- Al₃P₂As (space group Imm2): LDA (remark: without LO-TO splitting) highest optical phonon frequency at Γ 438 cm^-1
- TiVMoPt (space group F-43m): MACE-MPA-0 (machine-learned potential) (remark: without LO-TO splitting) highest optical phonon frequency at Γ 237 cm^-1
- MgIn₂GeN₄ (space group I-42m), -0.5% biaxial strain in the (100) plane: PET-OMAD-S (machine-learned potential) (remark: without LO-TO splitting) highest optical phonon frequency at Γ 669 cm^-1
- Zn₄S₃Se (space group P-4m2): r2SCAN+D3(BJ) (remark: without LO-TO splitting) highest optical phonon frequency at Γ 335 cm^-1
- EuLaPt2Zn2 (space group P-3m1): PBEsol (remark: without LO-TO splitting) highest optical phonon frequency at Γ 199 cm^-1
- Mg₂Zn₃S₃Se₂ (space group R3m): PET-MAD-S 1.6 (machine-learned potential) (remark: without LO-TO splitting) highest optical phonon frequency at Γ 400 cm^-1
- W₂Co (space group I4/mcm): EAM (force field) (remark: without LO-TO splitting) highest optical phonon frequency at Γ 347 cm^-1
- NbIrCo₂ (space group P4/mmm): HSEsol (remark: without LO-TO splitting) highest optical phonon frequency at Γ 270 cm^-1
- PdNi₂Ga (space group P4/mmm), on the lattice of PdNi2Al: r²SCAN (remark: without LO-TO splitting) highest optical phonon frequency at Γ 271 cm^-1
- Ti3IrCo2 (space group P4/mmm): PET-OMat-S (machine-learned potential) (remark: without LO-TO splitting) highest optical phonon frequency at Γ 279 cm^-1
- PtAl4Ge (space group P4/mmm): PET-OMat-S (machine-learned potential) (remark: without LO-TO splitting) highest optical phonon frequency at Γ 299 cm^-1
- HfZrP₂S₂ (space group Imm2), on the lattice of HfZrAs2S2: r²SCAN (remark: without LO-TO splitting) highest optical phonon frequency at Γ 333 cm^-1
- AlGaN₂ (space group P-4m2): PBEsol (remark: without LO-TO splitting) highest optical phonon frequency at Γ 767 cm^-1
- Ca₂MgTe₂S (space group Immm): SevenNet-0 (machine-learned potential) (remark: without LO-TO splitting) highest optical phonon frequency at Γ 240 cm^-1
- Cs₂GeCl₅I (space group I4mm): PET-OMAD-S (machine-learned potential) (remark: without LO-TO splitting) highest optical phonon frequency at Γ 296 cm^-1
- ZrPdIn (space group P63/mmc): PBEsol (remark: without LO-TO splitting) highest optical phonon frequency at Γ 237 cm^-1
- chalcopyrite AgGaSe2 (space group I-42d), +0.8% uniaxial strain along [110]: PET-OMAD-S+D3(BJ) (machine-learned potential) (remark: without LO-TO splitting) highest optical phonon frequency at Γ 247 cm^-1 [lab value: unstrained AgGaSe2 (I-42d): highest zone-centre phonon 252 cm⁻¹ (by infrared spectroscopy)]
- K2HfCl2I4 (space group C2/m): PBE0 (remark: without LO-TO splitting) highest optical phonon frequency at Γ 294 cm^-1
- Ta₆WPt (space group I4/mmm): PBEsol (remark: without LO-TO splitting) highest optical phonon frequency at Γ 194 cm^-1
- TlHCl (space group I4/mmm): WC (remark: without LO-TO splitting) highest optical phonon frequency at Γ 4191 cm^-1
- Ca2BiTaO6 (space group R-3): SevenNet-0 (machine-learned potential) (remark: without LO-TO splitting) highest optical phonon frequency at Γ 711 cm^-1
- RuAu3 (space group Cmmm), on the lattice of RuRh3: HSE06 (remark: without LO-TO splitting) highest optical phonon frequency at Γ 302 cm^-1
- Y3PdCd2 (space group P4/mmm): r²SCAN (remark: without LO-TO splitting) highest optical phonon frequency at Γ 166 cm^-1
- rock-salt InSe (space group Fm-3m), +2% uniaxial strain along [001]: r²SCAN (remark: without LO-TO splitting) highest optical phonon frequency at Γ 104 cm^-1 [lab value: unstrained InSe (γ (3R), R3m): highest zone-centre phonon 225 cm⁻¹ (single crystal, A1 nonpolar mode, Raman scattering)]